Computed values

* AlYPd2 (P4/mmm): PBEsol (remark: doubtful) density of states within about 0.2 eV of the Fermi level 0.507 states/eV per atom, mean Fermi velocity 5.332 10⁵ m/s
* SrPt3Ga2 (P6/mmm): TM density of states within about 0.2 eV of the Fermi level 0.254 states/eV per atom
* Au2Sn3In (P-6m2): PBEsol density of states within about 0.2 eV of the Fermi level 0.468 states/eV per atom, Drude plasma energy (mean over directions) 7.841 eV, Drude plasma energy (in the basal plane) 7.578 eV, Drude plasma energy (along c) 8.344 eV, resistivity times mean free path, ρλ (mean over directions) 8.967 10⁻¹⁶ Ω m², resistivity times mean free path, ρλ (in the basal plane) 9.564 10⁻¹⁶ Ω m²
* Ni7Al (I4/mmm), +1.5% biaxial strain in the (100) plane, other dimensions held: PBEsol density of states within about 0.2 eV of the Fermi level 1.312 states/eV per atom, spin polarisation near the Fermi level -68.90 %, largest spin moment on one atom 0.488 μB, energy relative to the unstrained cell 6.901 meV/atom, mean in-plane stress, positive in tension 6.536 GPa
* Mg3Co2Cu (Cmmm): AM05 density of states within about 0.2 eV of the Fermi level 0.725 states/eV per atom
* hcp Ni: r2SCAN+SOC density of states within about 0.2 eV of the Fermi level 1.502 states/eV per atom, largest spin moment on one atom 0.695 μB, largest orbital moment on one atom, in size 0.049 μB; vs experiment: Ni (Fm-3m): ordered moment 0.62 μB (for Ni, neutron scattering)
* HfPtZn (Cmcm): r²SCAN density of states within about 0.2 eV of the Fermi level 0.380 states/eV per atom, Drude plasma energy (mean over directions) 4.209 eV, resistivity times mean free path, ρλ (mean over directions) 16.09 10⁻¹⁶ Ω m²
* MgSc2HfN4 (P2/m), +3% uniaxial strain along [100]: PBEsol density of states within about 0.2 eV of the Fermi level 0.042 states/eV per atom, energy relative to the unstrained cell 11.34 meV/atom, uniaxial stress, positive in tension 10.73 GPa